K4ScTi3Te8 (R-3m) was studied in DFT (r2SCAN), where its average volume per atom equals 31.2 Å^3/atom.
Within scattering in proportion to the density of states in r2SCAN with spin-orbit coupling, Bi2PoTe2 (C2/m, monoclinic) (temperature: 300) is found to have a Seebeck coefficient α (no doping, 300 K, 1/τ ∝ DOS) of -5 μV/K.
Within DFT (r2SCAN), Co9Si(103) (Imma, orthorhombic) is found to have an E_surf of 2.49 J m-2.
MoCu3 (P-1, triclinic) was studied in DFT (r2SCAN), where its energy above the lowest-energy combination of other phases equals 52 meV atom⁻¹, its cohesive energy equals 4.28 eV/atom and its density of states at the Fermi level equals 0.38 per eV per atom.
Within hybrid DFT (HSE06), Y2BeO4 (P21/c) is found to have a computed band gap Eg of 6.13 eV.
Within diffusion Monte Carlo on cohesion (with LDA's fixed nodes), ordered Sr0.2Ca0.8O (I4/m, tetragonal) is found to have an atomisation energy per atom calculated with diffusion QMC of 5.42 eV/atom.
Within r2SCAN+U, Sr3ZnCoO6 (R-3c, rhombohedral) (remark: the magnetic order is undecided) is found to have a net spin moment of 0.00 μB per atom.
In the lab, MnSeO3 (amorphous) shows a formation enthalpy of -165.9 kcal/mol (298 K, solution calorimetry). Within r2SCAN+U, MnSeO3 (Pnma, orthorhombic) is found to have a formation energy of -1.44 eV/atom.
As measured, PbNiF6 (R-3) has a volume of 13.71 Å³/atom (diffraction). Within DFT (r2SCAN), PbNiF6 (Fm-3m, cubic) is found to have an average volume per atom of 16.5 Å^3/atom.
Within DFT (r2SCAN), Fe3Ir5B2 (P4/mbm, tetragonal) is found to have a shear modulus G of 121 GPa and an E of 317 GPa.
Bi3GaTe6 (C2/m) was studied in r2SCAN+rVV10, where its formation energy equals -0.28 eV/atom.
Within DFT (r2SCAN), Cs3Mn3InAsF9 (P-421m, tetragonal) is found to have a maximal altermagnetic spin-splitting energy of 0.48 eV, a mean altermagnetic spin-splitting energy ⟨ΔE⟩ of 0.144 eV and a stabilization energy of the best altermagnetic state over the best non-altermagnetic state of 0.2 meV per magnetic atom.
ordered Ba0.4Ca0.6O (C2/m, monoclinic) was studied in DFT (r2SCAN), where its theoretical density equals 4.80 g/cc, its energy above the lowest-energy combination of other phases equals 34 meV atom⁻¹ and its cohesive energy equals 5.45 eV/atom.
ZnAl2SnO6 (C2/m, monoclinic) was studied in r2SCAN+rVV10, where its theoretical density equals 5.37 g/cc, its energy above the lowest-energy combination of other phases equals 92 meV atom⁻¹ and its cohesive energy equals 5.53 eV/atom.
Within DFT (r2SCAN), Sr2Mo3O5 (I4/mmm, tetragonal) is found to have a largest local moment of 0.83 μ_B, a magnetisation μ0M of 0.00 T, a magnitude of the spin polarisation of the Fermi-level density of states of 0.00 % and a lowest energy among non-FM spin configurations, referenced to FM of -189.6 meV per magnetic atom.
Tl4Ag2Hg5Te8 (P-1, triclinic) was studied in r2SCAN+rVV10, where its computed minimum direct band gap equals 0.56 eV.
Within DFT (r2SCAN), Rb8Sr6Lu6SnTe7O42 (R-3, rhombohedral) is found to have a K0 of 143 GPa.
Within r2SCAN+rVV10, VSCl (C2/m) is found to have a largest local moment of 1.72 μ_B, a magnetisation μ0M of 0.39 T and a lowest energy among non-FM spin configurations, referenced to FM of 1 meV per magnetic atom.
Within DFT (r2SCAN), GdY3COCl4 (P3m1, trigonal) is found to have a computed band gap Eg of 0.05 eV.
Within DFT (r2SCAN), MoMn2C (Pnma, orthorhombic) is found to have a largest local moment of 2.27 μ_B, a magnetisation μ0M of 0.00 T, a magnitude of the spin polarisation of the Fermi-level density of states of 0.00 % and a lowest energy among non-FM spin configurations, referenced to FM of -84 meV per magnetic atom.
Within diffusion Monte Carlo on cohesion (with LDA's fixed nodes), Be3P2 (I41/acd, tetragonal) is found to have an atomisation energy per atom calculated with diffusion QMC of 3.67 eV/atom.
MnFeAl (P4/mmm, tetragonal) was studied in DFT (r2SCAN), where its average volume per atom equals 13.2 Å^3/atom.
The (112) surface of V2Fe4ZnSi (P4/mmm) was studied in DFT (r2SCAN), where its work function φ equals 4.65 eV.
Rh2TaSn (I4/mmm, tetragonal) was studied in DFT (r2SCAN) (remark: the magnetic order is undecided), where its largest local moment equals 0.16 μ_B, its magnetisation μ0M equals 0.08 T, its magnitude of the spin polarisation of the Fermi-level density of states equals 22 % and its lowest energy among non-FM spin configurations, referenced to FM equals 1 meV per magnetic atom.